When CdMg3Te4 (P-43m) is calculated with r2SCANh, the calculated minimum direct energy gap is 2.903 eV. Experiment gives CdMg3Te4 (alloy, F-43m) a band gap of 2.8 eV (film). When Ti2CuAl (P4/mmm) is calculated with HSE03, the frequency of the lowest Γ-point optical mode (negative values denote imaginary frequencies) is 146.2 cm^-1. When SrAsH (P21/m) is calculated with r2SCAN (remark: without LO-TO splitting), the highest-frequency Γ mode without LO–TO splitting is 1998 cm^-1. We ran optPBE-vdW on SnCaBa2Se3S (Pm) and found that its atomic volume is 31 Å3/atom. We ran LDA on Y3ZnN (Pm-3m) and found that its formation energy per atom is -1.0 eV per atom. We ran PBEsol on Ca2RbCsP2 (P4mm) and found that its formation energy per atom is -0.8 eV per atom. We ran LDA on Heusler MnCo2Sb and found that its magnetization M is 1.4 μB per atom. We ran HSE06 on HfSc2P2 (Immm) and found that its frequency of the lowest Γ-point optical mode (negative values denote imaginary frequencies) is 49.48 cm^-1. We ran PBE0@PBE on β-NaS (P63/mmc) and found that its calculated minimum direct energy gap is 3.084 eV. When Y4Te3S4 (C2/m) ([100], [010] shear strain component = +1.2%) is calculated with r2SCAN (remark: without LO-TO splitting), the highest-frequency Γ mode without LO–TO splitting is 320 cm^-1. When ZnAu2CaSr (Imm2) (+2% [001] uniaxial strain) is calculated with AM05, the frequency of the lowest Γ-point optical mode (negative values denote imaginary frequencies) is 55.74 cm^-1. We ran rVV10 on Sn3GeTe4 (P3m1) and found that its atomic volume is 36 Å3/atom. We ran PET-MAD-S 1.6 (machine-learned potential) on GaIn5Sb6 (P-4m2) and found that its frequency of the lowest Γ-point optical mode (negative values denote imaginary frequencies) is 34.10 cm^-1, its average κL at room temperature is 10.80 W m-1 K-1, its κL (⊥ c, 300 K) is 11.47 W m-1 K-1, its κL,c(300 K) is 9.481 W m-1 K-1 and its isotropic average of the lattice thermal conductivity tensor at room temperature in the absence of isotopic disorder is 10.87 W m-1 K-1. When PtZnLa2O6 (R-3) is calculated with RS-DDH, the calculated minimum direct energy gap is 3.548 eV. When ZnRhV (P4/nmm) is calculated with r2SCAN+D3(BJ)-ATM, the density of states within about 0.4 eV of the Fermi energy is 0.612 states/eV per atom. When InAl4CuO8 (R3m) is calculated with r2SCAN+D3(BJ), the frequency of the lowest Γ-point optical mode (negative values denote imaginary frequencies) is 87.86 cm^-1.